DFT results

ZnO [R3m] (-3% (10-10) biaxial strain) was studied in Tersoff (force field), where its cell volume per atom equals 12 Å³ per atom. As measured, unstrained ZnO (P63mc) has a volume of 11.80 Å³/atom (diffraction).
Ta2Si [I4/mcm] (ε_[100] = +0.8%, uniaxial) was studied in r²SCAN, where its cell volume per atom equals 16 Å³ per atom.
Rh2ZnCoBi8 [I4/mmm] was studied in PET-OMat-S (machine-learned potential), where its cell volume per atom equals 26 Å³ per atom.
Within GGA-PBEsol, Pt12CoNi2 [I4/m] is found to have a cell volume per atom of 14 Å³ per atom.
Within PET-OMAD-S (machine-learned potential), SiGe4 [R-3m] is found to have a cell volume per atom of 22 Å³ per atom.
Within rMS-RPBEl, YBi [Pm-3m] is found to have a cell volume per atom of 29 Å³ per atom.
Within HSE06, cubic perovskite PbZrO3 is found to have a cell volume per atom of 14 Å³ per atom. Experiment gives PbZrO3 (Pbam) a volume of 14.27 Å³/atom (100 K, diffraction).
CrRh2Pb [I4/mmm] (+2% (001) biaxial strain) was studied in GGA-PBEsol, where its cell volume per atom equals 16 Å³ per atom.
C3H12AlN [R3m] (under an applied pressure of 3 GPa) was studied in r2SCAN+D3(BJ)-ATM, where its cell volume per atom equals 8 Å³ per atom.
Hf5TaGeC3 [P3m1] was studied in GGA-PBEsol, where its cell volume per atom equals 16 Å³ per atom.
Within GGA-PBEsol, Hf2Ir3Ni3 [Pmmm] is found to have a cell volume per atom of 14 Å³ per atom.
Within PET-OMat-S (machine-learned potential), Ta2TiSi3C6 [P3m1] (+3% (11-20) biaxial strain) is found to have a cell volume per atom of 13 Å³ per atom.
Within LDA, BaSrIn2 [R3m] is found to have a cell volume per atom of 35 Å³ per atom.
C10H14O4Pt [P-1] was studied in r2SCAN+D3(BJ)-ATM+SOC, where its cell volume per atom equals 9 Å³ per atom. In the lab, C10H14O4Pt (P-1) shows a volume of 9.54 Å³/atom (200 K, diffraction).
YGe3 [Cmcm] (under an applied pressure of 4 GPa) was studied in r2SCAN+D3(BJ)-ATM, where its cell volume per atom equals 20 Å³ per atom.
Ba2IrCuAl4 [Amm2] (+2.4% (100) biaxial strain) was studied in PET-OMat-S (machine-learned potential), where its cell volume per atom equals 25 Å³ per atom.
Within PET-OMat-S (machine-learned potential), Ir2Co3PtAl2 [Pmmm] is found to have a cell volume per atom of 13 Å³ per atom.
NiFe3O6 [Cmmm] (ε_[001] = -4.5%, uniaxial) was studied in r²SCAN, where its cell volume per atom equals 10 Å³ per atom.
α-nitrogen (N) (under an applied pressure of 0.5 GPa) was studied in rev-vdW-DF2 (remark: doubtful: the pseudopotential, basis or grid may have caused an error), where its cell volume per atom equals 19 Å³ per atom.
Within GGA-PBEsol, In3Ga4P6As [R3m] (+2% (0001) biaxial strain) is found to have a cell volume per atom of 23 Å³ per atom.
PdNiSn2 [P4mm] (+4.5% (001) biaxial strain) was studied in GGA-PBEsol, where its cell volume per atom equals 19 Å³ per atom.
Ti6PdSn [P-3] was studied in r²SCAN, where its cell volume per atom equals 17 Å³ per atom.
Within r²SCAN, PbSiGe2 [Amm2] (+1.6% uniaxial strain along [100]) is found to have a cell volume per atom of 26 Å³ per atom.
CuAgAl2Te4 [Aem2] was studied in r²SCAN, where its cell volume per atom equals 29 Å³ per atom.
ScInTe2 [R-3m] was studied in r²SCAN, where its cell volume per atom equals 31 Å³ per atom.
Mg2LaTaO6 [R-3] (+1% uniaxial strain along [11-20]) was studied in HSE06, where its cell volume per atom equals 13 Å³ per atom.
Within SevenNet-l3i5 (machine-learned potential), Pb4CdS3Se2 [R3m] (+1.5% (11-20) biaxial strain) is found to have a cell volume per atom of 27 Å³ per atom.
Al5PtCo2 [I4/mmm] was studied in optPBE-vdW, where its cell volume per atom equals 14 Å³ per atom.
Within HSE06, Cu2HfP2 [P-3m1] is found to have a cell volume per atom of 15 Å³ per atom.
PbZnSSe [Cm] was studied in GGA-PBEsol, where its cell volume per atom equals 24 Å³ per atom.
Within TPSS, FeNiSb [P-62m] (remark: not the ground state) is found to have a cell volume per atom of 15 Å³ per atom.
Within LDA, TiIrGa [P63/mmc] is found to have a cell volume per atom of 14 Å³ per atom.